DFT results

With DFT (LDA), we obtain for Ca4Po3Te in Pm-3m a formation energy per atom of -1.53 eV/atom.

Calculations on CdSn3Se4 in P4/mmm with HSE03 yield an elastic modulus C33 of 125.9 GPa, an elastic modulus C44 of 17.92 GPa, a Poisson's ratio (Voigt–Reuss–Hill average) of 0.273, a polycrystalline longitudinal elastic wave velocity vl of 3.830 km s⁻¹, an aggregate shear-wave velocity VS of 2.141 km s⁻¹ and a Debye temperature from elastic constants of 238.6 K.

Calculations on CsYS2 in R-3m with SevenNet-0+D3(BJ) (machine-learned potential) yield an average volume per atom of 28.5 Å³/atom.

With DFT-r2SCAN, we obtain for GaGe2ScSe5 in P3m1 a density of electronic states g(E) within roughly 0.2 eV on either side of the Fermi level of 0.318 states/eV per atom.

With DFT-r2SCAN, we obtain for AuAgIn in P4/nmm a density of electronic states g(E) within roughly 0.2 eV on either side of the Fermi level of 0.317 states/eV per atom, an intraband plasma frequency ωp (isotropic average) of 8.176 eV, an intraband plasma frequency ωp (E ∥ ab) of 8.813 eV, an ωp ∥ c of 6.723 eV, a ρ × λ (directional average) of 9.392 10⁻¹⁶ Ω m² and a ρλ figure of merit for basal-plane transport of 8.081 10⁻¹⁶ Ω m².

With DFT-r2SCAN, we obtain for ordered Li3As0.5Sb0.5 in P-6m2 an average volume per atom of 17.8 Å³/atom.

Measurements on Bi2S3 (Pnma) find a band gap of 1.3 eV (direct). Calculations on Bi2S3 in R-3c with HISS+SOC yield a theoretical bandgap of 1.02 eV.

With DFT-r2SCAN, we obtain for SrCu2SiSe4 in I-42m (on the lattice of CaCu2SiSe4) a theoretical bandgap of 1.54 eV.

With DFT-r2SCAN, we obtain for B4YZr in P6/mmm a density of electronic states g(E) within roughly 0.2 eV on either side of the Fermi level of 0.223 states/eV per atom, a Voigt–Reuss–Hill shear modulus of 199.6 GPa, a Hill Young's modulus EH of 450.3 GPa, an elastic modulus C11 of 480.8 GPa, an elastic modulus C12 of 43.15 GPa and an elastic modulus C13 of 94.45 GPa.

As measured, unstrained AgAlS2 (I-42d) has a band gap of 3.13 eV (single crystal, room-temperature gap). With DFT-HSE06, we obtain for AgAlS2 in P3m1 (-2.4% biaxial strain in the (11-20) plane, other dimensions held) a theoretical minimum direct energy gap of 3.233 eV, a strain energy of 14.80 meV/atom and a half-trace of the in-plane stress tensor (compression negative) of -5.641 GPa.

Calculations on Ba3NP in P63/mmc with r2SCAN+SOC yield an electron effective mass m* of 0.36 m_0.

With DFT-PBEsol, we obtain for MgZn3Se3Te in Amm2 (+3% biaxial strain in the (001) plane) (remark: doubtful) an average electronic part of the relative permittivity of 7.203 and a directionally averaged long-wavelength refractive index of 2.684.

Calculations on PbGe2Si5 in I-42m with MN15-L yield a hole effective mass (harmonic mean over directions) of 0.195 m_0.

Calculations on GeHgS in P3m1 (+2.4% biaxial strain in the (0001) plane, other dimensions held) with DFT-HSE06 yield a theoretical bandgap of 1.11 eV.

With vdW-DF3-opt2, we obtain for BrLaSe in P4/nmm a formation energy per atom of -2.11 eV/atom.

In the lab, PdSn2 (I41/acd) shows a formation enthalpy of -150 kJ/mol, or -0.518 eV per atom (at 300 K, by direct drop calorimetry). With DFT-r2SCAN, we obtain for PdSn2 in Fm-3m a formation energy per atom of -0.34 eV/atom.

With MACE-MPA-0 (machine-learned potential), we obtain for Cd2CuPt3 in P-3m1 a lowest optical phonon frequency at Γ (imaginary shown as negative) of 35.01 cm-1.

Calculations on BeS2TeZn2 in P3m1 with mBEEF yield an average volume per atom of 20.8 Å³/atom.

With DFT-r2SCAN, we obtain for Zr3PtGa5 in P-62m a density of electronic states g(E) within roughly 0.2 eV on either side of the Fermi level of 0.534 states/eV per atom.

With DFT-PBEsol, we obtain for Br5CdClKSb in P1 an aggregate shear-wave velocity VS of 1.129 km s⁻¹ and a Debye temperature from elastic constants of 116.0 K.

With vdW-DF2, we obtain for SnBi4S7 in P-3m1 (-2.4% uniaxial strain along [11-20]) a strain energy of 3.464 meV/atom and a uniaxial stress (+ tensile, − compressive) of -1.576 GPa.

Calculations on CoRhTa in P63/mmc with DFT-HSE06 yield an average volume per atom of 13.5 Å³/atom.

Calculations on HfSnS4 in P-3m1 with DFT (LDA) yield a formation energy per atom of -1.11 eV/atom.

Calculations on Mg2Pd2Al in Immm with DFT (LDA) yield a theoretical bandgap of 0.00 eV.

Calculations on HfSnZr in P4/nmm with DFT-HSE06 yield a density of electronic states g(E) within roughly 0.2 eV on either side of the Fermi level of 0.617 states/eV per atom.

With SevenNet-l3i5 (machine-learned potential), we obtain for BaF6Te in C2/m (on the lattice of SrTeF6) (remark: without LO-TO splitting) a top zone-centre optical mode of 490 cm-1.

Calculations on HfSnTiW in P4mm with DFT-r2SCAN yield an average volume per atom of 18.5 Å³/atom.

With r2SCAN+D3(BJ), we obtain for Al2N4SnZn in I-4 an electron effective mass m* of 0.23 m_0.

With r2SCAN+SOC, we obtain for ordered Sn0.375Si0.125Ge0.5 in Cm (-1.5% uniaxial strain along [001]) a density of electronic states g(E) within roughly 0.2 eV on either side of the Fermi level of 0.063 states/eV per atom.

Calculations on BiInO3 in Pna21 (+1.5% biaxial strain in the (010) plane) with r2SCAN0 yield a theoretical minimum direct energy gap of 5.418 eV.

Calculations on As6Ga5In in P3m1 with DFT-PBEsol yield a bulk modulus K of 65 GPa.

With MACE-MPA-0 (machine-learned potential), we obtain for HNa2RbTe in P4/mmm an average volume per atom of 26.2 Å³/atom.